HgZn3S4 (P-43m) by HSE06 => calculated band gap E_g 2.4 eV
intermetallic Mg₄PdAl (I422, no. 97) by LDA (remark: without LO-TO splitting) => highest-frequency Γ mode without LO–TO splitting 349 cm^-1
indium titanate (In₂TiO₅) (Cmcm, no. 63) by HSE06 => calculated band gap E_g 4.2 eV
CoAsO₄ (C2/m, no. 12), (100) in-plane biaxial strain of -2.4% by HSE06+D3(BJ) => lowest ω_opt(Γ) (< 0 if imaginary) 254.7 cm^-1
intermetallic VGaCo₂ (P4/mmm, no. 123) by r²SCAN (remark: without LO-TO splitting) => highest-frequency Γ mode without LO–TO splitting 285 cm^-1
CaTeF6 (Fm-3m) by GGA-PBEsol => cell volume per atom 20 Å^3/atom
indium gallium phosphide (In₅Ga₂P₇) (R3m, no. 160) by PET-OMAD-S (machine-learned potential) => E_form -0.2 eV/atom
In2Ge2Ga2TeSe5 (Amm2) by LDA => electronic DOS in a window of about ±0.4 eV centered on the Fermi energy 0.293 states/eV per atom
Al₄NP₂As (P4̄m2, no. 115) by LDA => Hill shear modulus 53.33 GPa, Young's modulus (Voigt–Reuss–Hill average) 135.8 GPa, stiffness matrix element C11 186.3 GPa, stiffness matrix element C12 51.88 GPa, stiffness matrix element C13 75.14 GPa
beta-erbium dihydride, (110) in-plane biaxial strain of -1% by GGA-PBEsol => mass per unit volume 8.367 g/cm^3, mean nearest-neighbor separation 2.218 Å, shortest H–neighbor distance in the first coordination shell 2.218 Å, maximum first-shell bond length around hydrogen 2.219 Å, strain component in the direction normal to (110) 0.598 %; vs expt.: unstrained ErH2 (fluorite, Fm-3m): density 8.36 g/cm³
MgHgZnSe3 (P3m1), -3% biaxial strain in the (11-20) plane, other dimensions held by LDA => E_strain 19.11 meV atom⁻¹, average in-plane stress (σ_xx + σ_yy)/2 (tensile > 0) -4.253 GPa
rock-salt tantalum carbide (Fm3̄m, no. 225), (110) biaxial strain, ε_∥ = -1.5%, ε_⊥ = 0 by r²SCAN => mean nearest-neighbor separation 2.198 Å, shortest Ta–neighbor distance in the first coordination shell 2.198 Å, maximum first-shell bond length around tantalum 2.215 Å
intermetallic Rh₂Cu₃ (R3̄m, no. 166), (0001) in-plane biaxial strain of +1% by GGA-PBEsol => electronic DOS in a window of about ±0.2 eV centered on the Fermi energy 0.879 states/eV per atom, E_strain 3.262 meV atom⁻¹, average in-plane stress (σ_xx + σ_yy)/2 (tensile > 0) 3.904 GPa
strontium gold antimonide (Sr₂AuSb) (P4/mmm, no. 123) by GAM => bulk modulus B 30 GPa
zinc tantalum nitride (ZnTaN₂) (I4₁/amd, no. 141) by HSE06 => E_form -0.5 eV/atom
InAl5N6 (P31m) by HSE12s => calculated band gap E_g 4.5 eV
alpha-tellurium dioxide (P4₁2₁2, no. 92) by MS-B86bl => cell volume per atom 16 Å^3/atom; vs expt.: volume 14.70 Å³/atom (diffraction)
lutetium silver oxide (Lu₃AgO₆) (P1̄, no. 2) by rev-vdW-DF2 (remark: doubtful) => direction-averaged hole mass m_h (harmonic mean) 1.382 mₑ
Cd2SnO4 (Pbam) by GGA-PBEsol => lowest ω_opt(Γ) (< 0 if imaginary) 73.86 cm^-1
RbI2 (C2/m) by LDA => calculated band gap E_g 1.4 eV
intermetallic Ti₂TaCu₃ (P2/m, no. 10) by GGA-PBEsol => E_form 0.0 eV/atom
beryllium silver titanium sulfide (BeAg₂TiS₄) (I4̄2m, no. 121) by SevenNet-l3i5 (machine-learned potential) => E_form -0.7 eV/atom
intermetallic Ti₂Ni (I4/mmm, no. 139), (001) biaxial strain, ε_∥ = +2.4%, ε_⊥ = 0 by PET-OMAD-S (machine-learned potential) => lowest ω_opt(Γ) (< 0 if imaginary) 162.3 cm^-1
InAl₃P₃Sb (Pmm2, no. 25), (001) in-plane biaxial strain of -3% by LDA => lowest ω_opt(Γ) (< 0 if imaginary) 58.00 cm^-1
tantalum ruthenium nitride (TaRuN₂) (P321, no. 150) by HSE06 => E_form -0.3 eV/atom
Cs₄TlI₃Cl₂ (P1, no. 1) by r2SCAN+SOC (remark: doubtful) => electron effective mass m* 1.73 mₑ
intermetallic PdCu (P6̄m2, no. 187) by r²SCAN => calculated band gap E_g 0.0 eV; vs expt.: PdCu (Pm-3m): band gap 0 eV (metallic, no gap)
Mg5O2Te3 (I-4m2) by rMS-RPBEl => electron effective mass m* 0.23 mₑ
intermetallic CaYPt₂ (Amm2, no. 38) by HSE06 => calculated band gap E_g 0.0 eV
HfSSe (P3m1, no. 156) by HSE06+D3(BJ) => calculated band gap E_g 1.1 eV
Ba₂SiGeSe₆ (C2, no. 5) by r²SCAN => cell volume per atom 30 Å^3/atom
fluorite calcium fluoride, +1.5% axial strain along [110] at fixed cross-section by mTASK => calculated band gap E_g 11.2 eV; vs expt.: unstrained CaF2 (Fm-3m): band gap 12.6 eV